Calculated properties

1. GaSe₂ (P-1, triclinic), 2D sheet, 4-layer-thick film: TASK ionisation energy 4.83 eV
2. Rb₅Cl₄I (I4/mmm, tetragonal), (100) slab, 9.6 Å thin film: WC ionisation energy 4.42 eV
3. Y2CN2O2 (P-3m1), (11-20) surface, 7.4 Å film: r²SCAN+rVV10 ionisation energy 4.85 eV
4. GaI₂ (C2, monoclinic), (100) slab, 12.4 Å thin film: rMS-RPBEl ionisation energy 6.47 eV
5. In₄Te₃S, 2D sheet: r²SCAN+D3(BJ) (remark: doubtful) ionisation energy 5.89 eV
6. Cd₄HgTe₅ (I-4m2, tetragonal), (100) slab, 4.6 Å thin film: r2SCAN ionisation energy 5.51 eV
7. RbHS (R3m, rhombohedral), (11-20) slab, 12.9 Å thin film: r2SCAN ionisation energy 4.79 eV
8. RbAuS2 (P4/mbm), (101) surface, 14.5 Å film: HSE06 ionisation energy 4.78 eV
9. SnGeS₂Se₂ (P2₁/m, monoclinic), 2D sheet, 2-layer-thick film: rev-vdW-DF2 ionisation energy 5.95 eV
10. CaAl2Si2-type BaMg₂As₂ (P-3m1, trigonal), (11-20) slab, 13.4 Å thin film: LDA ionisation energy 3.94 eV
11. Ga₅PSb₄ (Imm2, orthorhombic), (100) slab, 8.5 Å thin film: PBEsol ionisation energy 4.69 eV
12. Cr2InCl6 (P-31m), (11-20) surface, 6.2 Å film: LDA ionisation energy 5.70 eV
13. BiSb₂GaTe₆ (P1, triclinic), 2D sheet, 2-layer-thick film: rVV10 ionisation energy 5.16 eV
14. K₂Hg₂AsSb (P3m1, trigonal), (11-20) slab, 9.3 Å thin film: HSE06 ionisation energy 4.28 eV
15. LiCeCu2P2, (11-20) film, about 8 Å thick, with Lu for the outermost Ce: HSE06 ionisation energy 4.16 eV
16. In₄P₃Sb (R3m, rhombohedral), (11-20) slab, 6.4 Å thin film: r2SCAN ionisation energy 5.24 eV
17. LiScI₄ (C2/m, monoclinic), 2D sheet, 4-layer-thick film: HSE06+D3 ionisation energy 6.76 eV
18. FeIn2Se4 (I-42m), (101) surface, 10.3 Å film: r2SCAN ionisation energy 5.17 eV
19. Ag2ClBr (I-42d), (110) surface, 10.6 Å film: HSE06 ionisation energy 7.24 eV
20. Ag₂SO₃ (P2₁/c, monoclinic), (001) slab, 4.7 Å thin film: r²SCAN+D4 ionisation energy 6.10 eV
21. FrScSe₂ (P6₃/mmc, hexagonal), (11-20) slab, 10.0 Å thin film: HSE06 ionisation energy 4.22 eV
22. ScBiO₃ (P2₁/c, monoclinic), (010) slab, 11.1 Å thin film: HSEsol+SOC ionisation energy 6.31 eV
23. ZrSe₂ (R-3m, rhombohedral), 2D sheet, 1L: rVV10 ionisation energy 5.74 eV; vs experiment: ZrSe2 (P-3m1): ionisation energy = 6.12 eV (single crystal, (001) face, photoemission)
24. In₄AlPAs₄ (I-4m2, tetragonal), (100) slab, 4.2 Å thin film: PBEsol ionisation energy 5.20 eV